Calculated properties

## GaSCl in P2$_1$/m
N12 results
remark: doubtful: it includes the strain energy of another functional's geometry
relative total energy (R3m phase taken as zero): 1.77 meV per atom

## BeSiAs2 in Amm2
DFT-r2SCAN results
remark: doubtful: the gap is so narrow that the bands may be inverted
electron band mass: 0.26 m0

## Cr2AuSe4 in Fd-3m
PET-OMat-S (machine-learned potential) results
V/N: 21.6 A^3/atom

## In3Al3S2Te4 in Cm
r²SCAN+D3(BJ) results
remark: doubtful
m$_h$* (harmonic average over directions): 0.689 m0

## AuSnBi in C2
TM results
heat of formation: 0.00 eV/atom

## B2Al5As4Bi3 in R3m, on the lattice of B2Al5As4Sb3
DFT-r2SCAN results
average DOS within approximately ±0.4 eV of the Fermi level: 0.112 states/eV per atom

## α-cristobalite SiO$_2$ in P4$_1$2$_1$2
GW (G₀W₀@r²SCAN) results
theoretical minimum direct energy gap: 8.980 eV
experiment: SiO2 (P42/mnm): optical gap 8.75 eV (single crystal, 290 K, optical absorption threshold)

## BeZn$_4$Se$_4$Te in R3m
rMS-RPBEl results
remark: doubtful: it includes the strain energy of another functional's geometry
heat of formation: -0.58 eV/atom

## Ta$_4$Os$_2$NiPdSn$_4$ in I$\bar{4}$, (001) in-plane biaxial strain of +1.5%
DFT-PBEsol results
V/N: 19.4 A^3/atom

## PdAg$_2$O in Cmcm
DFT-PBEsol results
heat of formation: -0.11 eV/atom

## Hf$_3$NbC$_2$N$_2$ in R3m
PET-OMat-S (machine-learned potential) results
lowest zone-center optical phonon frequency (negative if imaginary): 85.04 cm-1

## SrMnGa in P4/nmm
DFT-PBEsol results
element-resolved orbital moment for the most magnetic element: 0.018 Bohr magnetons
Poisson's ratio (Hill): 0.224
polycrystalline longitudinal sound velocity: 3.571 km s⁻¹
polycrystalline transverse sound velocity: 2.130 km s⁻¹
Debye temperature from elastic constants: 245.3 K

## AlB2-type TiB$_2$
DFT-r2SCAN results
bulk modulus K: 261 GPa
experiment: bulk modulus 250 GPa (single crystal, 300 K, rectangular parallelepiped resonance)

## Ta$_2$VPd$_{12}$ in I4/m
SevenNet-0 (machine-learned potential) results
bulk modulus K: 181 GPa

## tetragonal urea (CH$_4$N$_2$O), pressure: 4 GPa
r²SCAN+D3(BJ) results
lowest zone-center optical phonon frequency (negative if imaginary): -29.60 cm-1

## Au$_3$Pd$_7$ in C2/m
DFT-r2SCAN results
bulk modulus K: 175 GPa

## Bi$_2$AlS$_4$Cl in C2/m, pressure: 1.5 GPa
DFT-r2SCAN results
electron band mass: 0.35 m0

## LaCoNiGa5 in C2/m
DFT-r2SCAN results
average DOS within approximately ±0.4 eV of the Fermi level: 0.382 states/eV per atom
energy difference ΔE with respect to the Imm2 ordered configuration: -2.420 meV per atom

## Ta2Se5 in Pmmn, -1% biaxial strain in the (001) plane
HSE06+D3 results
a: 4.682 angstrom
lattice parameter b: 14.98 angstrom
c-axis lattice parameter: 6.552 angstrom
mass density: 5.467 g cm⁻³
avg. NN distance r$_{NN}$: 2.370 angstrom
minimum first-shell distance around Ta: 2.246 angstrom

## FeGeAl in I4mm
DFT-r2SCAN results
heat of formation: -0.04 eV/atom

## Ca3TiAl2O9 in P-3m1
GAM results
V/N: 11.0 A^3/atom

## CuAlO$_2$ in C2
DFT-r2SCAN results
remark: doubtful: it includes the strain energy of another functional's geometry
heat of formation: -2.14 eV/atom

## L12 PtCu$_3$, ε = +3% along [110], all other strain components zero
DFT-PBEsol results
average DOS within approximately ±0.2 eV of the Fermi level: 0.457 states/eV per atom
energy difference ΔE with respect to the unstrained lattice: 8.851 meV per atom
stress along the uniaxial loading direction (positive for tension): 7.589 GPa

## orthorhombic LaInO3 in Pnma, -1.2% biaxial strain in the (001) plane
DFT-r2SCAN results
electron band mass: 0.48 m0

## ZnHg$_4$S$_5$ in P3m1
DFT-HSE06 results
remark: doubtful: it includes the strain energy of another functional's geometry
heat of formation: -0.33 eV/atom

## Mg3Lu4Al in P4/mmm
DFT (LDA) results
average DOS within approximately ±0.2 eV of the Fermi level: 0.865 states/eV per atom

## EuPt in P6$_3$/mmc
DFT-r2SCAN results
average DOS within approximately ±0.2 eV of the Fermi level: 2.910 states/eV per atom
average Fermi velocity: 0.669 10⁵ m/s
spin polarisation of the electronic states near the Fermi level: 90.89 %
VRH shear modulus G: 28.25 GPa
E$_{Hill}$: 75.25 GPa
elastic stiffness coefficient c$_{11}$: 100.0 GPa

## Ru$_2$HfVN$_4$ in R3m
PET-OMat-S (machine-learned potential) results
heat of formation: -0.44 eV/atom

## P$_4$SO$_6$ in P2$_1$/c
HSE06+D3(BJ) results
electron band mass: 1.36 m0

## UCo4B in P6/mmm
MACE-MPA-0 (machine-learned potential) results
V/N: 12.0 A^3/atom

## Cr$_2$C in Fddd
DFT-r2SCAN results
a: 4.093 angstrom
lattice parameter b: 7.360 angstrom
c-axis lattice parameter: 14.02 angstrom
mass density: 7.298 g cm⁻³
avg. NN distance r$_{NN}$: 2.115 angstrom
minimum first-shell distance around C: 2.106 angstrom

## Sc$_3$InAlN$_5$ in R3m
DFT-PBEsol results
remark: without LO-TO splitting
highest optical phonon frequency at Γ: 678 cm-1